Calculations on Ag2Sn3Te4 (space group C2/m, No. 12) with r2SCAN+rVV10 (remark: may be too low, without LO-TO splitting) yield a highest phonon frequency of 142 cm-1. With r2SCAN+rVV10, we obtain for HfP2S8 (space group P-4n2, No. 118) a highest phonon frequency of 666 cm-1, a highest longitudinal phonon frequency at gamma of 665 cm-1, a mean phonon frequency of 269 cm-1, a Debye temperature of the mean phonon frequency of 516 K, a widest phonon gap of 70 cm-1 and a zero point energy of 50.0 meV/atom. With r2SCAN+U, we obtain for CoCrWO6 (space group P42nm, No. 102) a highest phonon frequency of 861 cm-1, a mean phonon frequency of 421 cm-1, a Debye temperature of the mean phonon frequency of 807 K, a widest phonon gap of 73 cm-1, a zero point energy of 78.3 meV/atom and an isochoric specific heat at 298 K of 0.406 J/(g K). With r2SCAN, we obtain for SrAsF5 (space group Pbcm, No. 57) a highest phonon frequency of 614 cm-1, a highest longitudinal phonon frequency at gamma of 614 cm-1, a mean phonon frequency of 242 cm-1, a Debye temperature of the mean phonon frequency of 464 K, a widest phonon gap of 80 cm-1 and a zero point energy of 44.9 meV/atom. With r2SCAN, we obtain for Mg2ScNbO6 (space group R3, No. 146) a highest phonon frequency of 791 cm-1, a highest longitudinal phonon frequency at gamma of 791 cm-1, a mean phonon frequency of 383 cm-1, a Debye temperature of the mean phonon frequency of 735 K, a widest phonon gap of 86 cm-1 and a zero point energy of 71.3 meV/atom. With r2SCAN+rVV10, we obtain for Zn(H2PO4)2·2H2O (space group P21/c, No. 14) a highest phonon frequency of 3406 cm-1, a highest longitudinal phonon frequency at gamma of 3406 cm-1, a mean phonon frequency of 928 cm-1, a Debye temperature of the mean phonon frequency of 1779 K, a widest phonon gap of 1094 cm-1 and a zero point energy of 172.5 meV/atom. With r2SCAN+U, we obtain for BaYMn2O5 (space group P4/mmm) (remark: has imaginary modes; may be too low, without LO-TO splitting) a highest phonon frequency of 555 cm-1. Calculations on SrZnAsO (space group P-3m1, No. 164) with r2SCAN yield a highest phonon frequency of 493 cm-1, a highest longitudinal phonon frequency at gamma of 491 cm-1, a mean phonon frequency of 202 cm-1, a Debye temperature of the mean phonon frequency of 388 K, a widest phonon gap of 38 cm-1 and a zero point energy of 37.6 meV/atom. Calculations on KNaCdO2 (space group C2/c) with r2SCAN yield a highest phonon frequency of 499 cm-1, a highest longitudinal phonon frequency at gamma of 499 cm-1, a mean phonon frequency of 218 cm-1, a Debye temperature of the mean phonon frequency of 419 K, a widest phonon gap of 21 cm-1 and a zero point energy of 40.6 meV/atom. With r2SCAN, we obtain for MnAlCr4S8 (space group F-43m, No. 216) a highest phonon frequency of 402 cm-1, a mean phonon frequency of 246 cm-1, a Debye temperature of the mean phonon frequency of 472 K, a widest phonon gap of 22 cm-1, a zero point energy of 45.7 meV/atom and an isochoric specific heat at 298 K of 0.563 J/(g K). Calculations on KBaPO4 (space group Pnma, No. 62) with r2SCAN yield a highest phonon frequency of 1100 cm-1, a highest longitudinal phonon frequency at gamma of 1099 cm-1, a mean phonon frequency of 386 cm-1, a Debye temperature of the mean phonon frequency of 741 K, a widest phonon gap of 349 cm-1 and a zero point energy of 71.8 meV/atom. With r2SCAN, we obtain for PtSbS (space group P213, No. 198) a highest phonon frequency of 287 cm-1, a mean phonon frequency of 158 cm-1, a Debye temperature of the mean phonon frequency of 304 K, a widest phonon gap of 25 cm-1, a zero point energy of 29.4 meV/atom and an isochoric specific heat at 298 K of 0.203 J/(g K). In experiments on it, the Debye temperature is 256 K (ullmannite-type cubic, ceramic, calorimetric, heat capacity). With r2SCAN+rVV10, we obtain for gamma-GaSe a highest phonon frequency of 310 cm-1, a mean phonon frequency of 164 cm-1, a Debye temperature of the mean phonon frequency of 315 K, a widest phonon gap of 43 cm-1, a zero point energy of 30.5 meV/atom and an isochoric specific heat at 298 K of 0.315 J/(g K). As measured, GaSe (hexagonal, P63/mmc) has a Debye temperature of 190 K (at 0 K). Calculations on Gd3InO6 (space group R-3, No. 148) with r2SCAN yield a highest phonon frequency of 613 cm-1, a mean phonon frequency of 294 cm-1, a Debye temperature of the mean phonon frequency of 564 K, a widest phonon gap of 10 cm-1, a zero point energy of 54.6 meV/atom and an isochoric specific heat at 298 K of 0.302 J/(g K). Calculations on Sr2ZrSnO6 (space group P21/c, No. 14) with r2SCAN yield a highest phonon frequency of 777 cm-1, a mean phonon frequency of 310 cm-1, a Debye temperature of the mean phonon frequency of 594 K, a widest phonon gap of 104 cm-1, a zero point energy of 57.6 meV/atom and an isochoric specific heat at 298 K of 0.420 J/(g K). Calculations on α-HgI2 (space group P42/nmc) with r2SCAN+rVV10 yield a highest phonon frequency of 136 cm-1, a mean phonon frequency of 71 cm-1, a Debye temperature of the mean phonon frequency of 135 K, a widest phonon gap of 46 cm-1, a zero point energy of 13.1 meV/atom and an isochoric specific heat at 298 K of 0.162 J/(g K). Measurements on it find a Debye temperature of 94 K (tetragonal, 293 K, from elastic constants, Hill average of single-crystal elastic constants, ultrasonic pulse). Calculations on Ba2MgS3 (space group Pnma, No. 62) with r2SCAN+rVV10 yield a highest phonon frequency of 379 cm-1, a highest longitudinal phonon frequency at gamma of 379 cm-1, a mean phonon frequency of 176 cm-1, a Debye temperature of the mean phonon frequency of 337 K, a widest phonon gap of 17 cm-1 and a zero point energy of 32.7 meV/atom. Calculations on Cs2WO4 (space group Pnma, No. 62) with r2SCAN yield a highest phonon frequency of 939 cm-1, a highest longitudinal phonon frequency at gamma of 939 cm-1, a mean phonon frequency of 275 cm-1, a Debye temperature of the mean phonon frequency of 528 K, a widest phonon gap of 492 cm-1 and a zero point energy of 51.2 meV/atom. With r2SCAN+rVV10, we obtain for Ba5In4Te4S7 (space group Imm2) a highest phonon frequency of 356 cm-1, a highest longitudinal phonon frequency at gamma of 356 cm-1, a mean phonon frequency of 138 cm-1, a Debye temperature of the mean phonon frequency of 265 K, a widest phonon gap of 22 cm-1 and a zero point energy of 25.7 meV/atom. Calculations on ordered Cd0.5Zn0.5S (space group Pmc21, No. 26) with r2SCAN yield a highest phonon frequency of 333 cm-1, a highest longitudinal phonon frequency at gamma of 333 cm-1, a mean phonon frequency of 192 cm-1, a Debye temperature of the mean phonon frequency of 367 K, a widest phonon gap of 68 cm-1 and a zero point energy of 35.6 meV/atom. With r2SCAN, we obtain for La2Cu2O2TeS (space group P4mm, No. 99) a highest phonon frequency of 536 cm-1, a highest longitudinal phonon frequency at gamma of 536 cm-1, a mean phonon frequency of 188 cm-1, a Debye temperature of the mean phonon frequency of 360 K, a widest phonon gap of 21 cm-1 and a zero point energy of 34.9 meV/atom. With r2SCAN, we obtain for NaCaAsO4 (space group Pnma, No. 62) a highest phonon frequency of 899 cm-1, a highest longitudinal phonon frequency at gamma of 899 cm-1, a mean phonon frequency of 361 cm-1, a Debye temperature of the mean phonon frequency of 693 K, a widest phonon gap of 257 cm-1 and a zero point energy of 67.2 meV/atom. Calculations on Dy2Co(SO4)2(TeO3)2 (space group P-1) with r2SCAN+U yield a highest phonon frequency of 1222 cm-1, a highest longitudinal phonon frequency at gamma of 1221 cm-1, a mean phonon frequency of 425 cm-1, a Debye temperature of the mean phonon frequency of 816 K, a widest phonon gap of 208 cm-1 and a zero point energy of 79.1 meV/atom. With r2SCAN, we obtain for Sr2ZnZrS5 (space group Cmc21, No. 36) a highest phonon frequency of 363 cm-1, a highest longitudinal phonon frequency at gamma of 360 cm-1, a mean phonon frequency of 185 cm-1, a Debye temperature of the mean phonon frequency of 355 K, a widest phonon gap of 0 cm-1 and a zero point energy of 34.4 meV/atom. With r2SCAN+rVV10, we obtain for NH4BAsO4F (space group Cc, No. 9) a highest phonon frequency of 3497 cm-1, a mean phonon frequency of 938 cm-1, a Debye temperature of the mean phonon frequency of 1799 K, a widest phonon gap of 1424 cm-1, a zero point energy of 174.4 meV/atom and an isochoric specific heat at 298 K of 0.806 J/(g K). Calculations on WAlB MAB phase with r2SCAN yield a highest phonon frequency of 778 cm-1, a mean phonon frequency of 357 cm-1, a Debye temperature of the mean phonon frequency of 684 K, a widest phonon gap of 34 cm-1, a zero point energy of 66.3 meV/atom and an isochoric specific heat at 298 K of 0.259 J/(g K). With r2SCAN+rVV10, we obtain for trigonal Mg3Bi2 a highest phonon frequency of 282 cm-1, a highest longitudinal phonon frequency at gamma of 243 cm-1, a mean phonon frequency of 135 cm-1, a Debye temperature of the mean phonon frequency of 260 K, a widest phonon gap of 14 cm-1 and a zero point energy of 25.2 meV/atom. Experimentally, it has a Debye temperature of 175 K (single crystal, calorimetric, T^3 term of low-temperature heat capacity). With r2SCAN, we obtain for SnNb2F11 (space group Ibam, No. 72) (remark: has imaginary modes; may be too low, without LO-TO splitting) a highest phonon frequency of 660 cm-1. With r2SCAN, we obtain for Zn3InAlO6 (space group R3m, No. 160) a highest phonon frequency of 743 cm-1, a highest longitudinal phonon frequency at gamma of 743 cm-1, a mean phonon frequency of 358 cm-1, a Debye temperature of the mean phonon frequency of 688 K, a widest phonon gap of 0 cm-1 and a zero point energy of 66.7 meV/atom. With r2SCAN, we obtain for ZnPtSbO6 (space group P-31c, No. 163) (remark: may be too low, without LO-TO splitting) a highest phonon frequency of 669 cm-1. With r2SCAN, we obtain for antiperovskite Ca3PN (space group Pnma, No. 62) a highest phonon frequency of 505 cm-1, a highest longitudinal phonon frequency at gamma of 505 cm-1, a mean phonon frequency of 230 cm-1, a Debye temperature of the mean phonon frequency of 442 K, a widest phonon gap of 0 cm-1 and a zero point energy of 42.8 meV/atom. With r2SCAN, we obtain for half-Heusler ZrNiBi a highest phonon frequency of 194 cm-1, a mean phonon frequency of 129 cm-1, a Debye temperature of the mean phonon frequency of 247 K, a widest phonon gap of 6 cm-1, a zero point energy of 23.9 meV/atom and an isochoric specific heat at 298 K of 0.201 J/(g K).